Simulation summary

When tetragonal SiO2 [I4/m] is calculated with evGW0@PBEsol, the calculated minimum direct band gap is 9.633 eV. When SiO2 (P42/mnm) is measured, the optical gap is 8.75 eV (single crystal, 290 K, optical absorption threshold). We ran r2SCAN+D3(BJ) on monoclinic C2H3AgClN [P2_1/m] (1.5 GPa) and found that its calculated minimum direct band gap is 3.376 eV. When hexagonal CuF3 [P6_322] (-2% (10-10) biaxial strain) is calculated with sX-LDA, the calculated minimum direct band gap is 0.395 eV. When tetragonal InGaB2N4 [I-42m] is calculated with TASK, the calculated minimum direct band gap is 2.821 eV. When monoclinic Co2SbAsSe2 [P2_1] is calculated with PBEsol+U, the calculated minimum direct band gap is 0.733 eV. When rhombohedral Cd2Hg2ZnS5 [R3m] (+0.75% (0001) biaxial strain) is calculated with HSE, the calculated minimum direct band gap is 1.161 eV, the strain-induced change in total energy is 0.882 meV per atom and the average in-plane normal stress (+ tensile, − compressive) is 0.766 GPa. We ran DD-r2SCANH on orthorhombic CsRbTe2 [Pmc2_1] and found that its calculated minimum direct band gap is 2.452 eV. We ran r2SCAN+D3(BJ)-ATM on tetragonal HfThCl8 [I-4m2] and found that its calculated minimum direct band gap is 3.814 eV. We ran MS0 on zircon-type ScVO4 and found that its calculated minimum direct band gap is 3.066 eV. When it is measured, the optical gap is 3.49 eV (77 K, lowest band of the luminescence excitation spectrum). When Ba4Y3LuO10 [Cm] (-1% biaxial strain in the (010) plane) is calculated with EV93, the calculated minimum direct band gap is 3.291 eV. We ran optB86b-vdW+U on monoclinic MgHfSiO5 [C2/c] and found that its calculated minimum direct band gap is 4.621 eV. When trigonal Mg2Cd4Se5Te [P3m1] is calculated with r2SCAN+SOC, the calculated minimum direct band gap is 0.536 eV.